With PBE, we obtain for ordered ZnS₀.₅Se₀.₅ (R3̄m) a density of electronic states g(E) within roughly 0.2 eV on either side of the Fermi level of 0.216 states/eV per atom and an average band velocity magnitude at EF of 3.816 10⁵ m/s. Calculations on MnCoPtPd (Pmmm) with r2SCAN yield a density of electronic states g(E) within roughly 0.2 eV on either side of the Fermi level of 0.643 states/eV per atom, an average band velocity magnitude at EF of 4.351 10⁵ m/s, a spin polarisation near the Fermi level of -50.33 % and a largest single-site spin moment (m_max) of 3.950 μB. With PBEsol, we obtain for C15 ZrZn₂ a density of electronic states g(E) within roughly 0.2 eV on either side of the Fermi level of 1.233 states/eV per atom and a melting temperature of 1412 K. Measurements on it find a melting point of 1453 K (quoted from phase-diagram compilations). With LDA, we obtain for Hf₂VPtSi₄ (Pm) (+2% uniaxial strain along [100]) a density of electronic states g(E) within roughly 0.2 eV on either side of the Fermi level of 0.536 states/eV per atom. Calculations on beta-Sn (I4₁/amd) with PBEsol+D3(BJ) yield a density of electronic states g(E) within roughly 0.2 eV on either side of the Fermi level of 0.467 states/eV per atom and an average band velocity magnitude at EF of 12.94 10⁵ m/s. With r2SCAN, we obtain for famatinite Cu₃SbS₄ (remark: doubtful) a density of electronic states g(E) within roughly 0.2 eV on either side of the Fermi level of 0.134 states/eV per atom. With PBEsol, we obtain for NiAs2 (Fm-3m) (+0.5% uniaxial strain along [110]) a density of electronic states g(E) within roughly 0.2 eV on either side of the Fermi level of 0.298 states/eV per atom, an average band velocity magnitude at EF of 5.507 10⁵ m/s, an E_strain of 0.110 meV/atom and an axial stress under uniaxial loading (tensile positive) of 0.420 GPa. Calculations on Ti₂NbCu₃ (P3m1) with r²SCAN+SOC yield a density of electronic states g(E) within roughly 0.2 eV on either side of the Fermi level of 0.976 states/eV per atom. With TPSS, we obtain for Cu2PdSn (P21/m) (+1% biaxial strain in the (001) plane) a density of electronic states g(E) within roughly 0.2 eV on either side of the Fermi level of 0.352 states/eV per atom. Calculations on ScSbSeTe₂ (R3m) (-1% biaxial strain in the (0001) plane) with PBE+D3(BJ) (remark: doubtful) yield a density of electronic states g(E) within roughly 0.2 eV on either side of the Fermi level of 0.027 states/eV per atom. With PBE, we obtain for ordered Ta₀.₅Nb₀.₅P (Pmm2) (remark: doubtful) a density of electronic states g(E) within roughly 0.2 eV on either side of the Fermi level of 0.109 states/eV per atom. Calculations on Ge₂Al₂Se₅ (P3̄m1) with r²SCAN+rVV10 (remark: doubtful) yield a density of electronic states g(E) within roughly 0.2 eV on either side of the Fermi level of 0.033 states/eV per atom.